{"compound": "GeSb2O6", "space_group": "R3", "method": "SevenNet-l3i5 (machine-learned potential)", "G_H [GPa]": 29.37, "polycrystalline Young's modulus (Hill) [GPa]": 76.28, "c11 [GPa]": 93.80, "c12 [GPa]": 61.12, "c13 [GPa]": 15.85, "c33 [GPa]": 202.7}
{"compound": "V4C", "space_group": "Pm-3m", "method": "PET-MAD-S 1.6 (machine-learned potential)", "G_H [GPa]": 16.71, "polycrystalline Young's modulus (Hill) [GPa]": 48.77, "c11 [GPa]": 247.7, "c12 [GPa]": 173.6, "c44 [GPa]": 9.16, "polycrystalline Poisson's ratio ν (Hill average)": 0.459}
{"compound": "GaP (gallium phosphide)", "method": "PET-OMAD-S (machine-learned potential)", "G_H [GPa]": 45.11, "polycrystalline Young's modulus (Hill) [GPa]": 113.6, "c11 [GPa]": 119.0, "c12 [GPa]": 58.14, "c44 [GPa]": 58.74, "polycrystalline Poisson's ratio ν (Hill average)": 0.259, "lab value": "shear modulus 55.3 GPa (isotropic average of measured elastic constants), Young's modulus 140 GPa, C11 140.5 GPa (298 K), C12 62.53 GPa (single crystal, 300 K), C44 70.47 GPa (single crystal, 300 K), Poisson's ratio 0.305 (298 K)"}
{"compound": "Zr2LaNaO6", "space_group": "P4/mmm, No. 123", "method": "SevenNet-0 (machine-learned potential)", "G_H [GPa]": 69.58, "polycrystalline Young's modulus (Hill) [GPa]": 182.6, "c11 [GPa]": 286.3, "c12 [GPa]": 76.33, "c13 [GPa]": 106.7, "c33 [GPa]": 309.8}